Formula, Space group, System, Theory, V/N [Å^3/atom], observed
MgTe, No. 59, -, r2SCAN+D3(BJ), 34.7, MgTe (P63mc): volume = 32.42 Å³/atom (diffraction)
SrCl4, No. 2, -, GGA-PBEsol, 29.0, -
CuIn3Sb2Te2, No. 115, -1% uniaxial deformation along [100], r²SCAN, 32.6, -
CsO, No. 64, -, r²SCAN, 26.3, CsO (Immm): volume = 26.11 Å³/atom (diffraction)
TiHfMoC3, No. 44, -, GGA-PBEsol, 10.7, -
Pd5Pb7, No. 107, -, SevenNet-l3i5 (machine-learned potential), 23.9, -
W2GaC, No. 8, -, HSEsol, 12.9, -
AgCu2SbTe4, No. 121, -, rev-vdW-DF2, 30.8, -
Sr2PdPtSn6, No. 38, -, rMS-RPBEl, 26.4, -
BeZnSn2As4, No. 82, -, PET-OMat-S+D3(BJ) (machine-learned potential), 23.5, -
InAl5As3Sb3, P3m1, -, HISS, 26.6, -
ordered Si0.5Ge0.5, No. 187, -, GGA-PBEsol, 21.4, -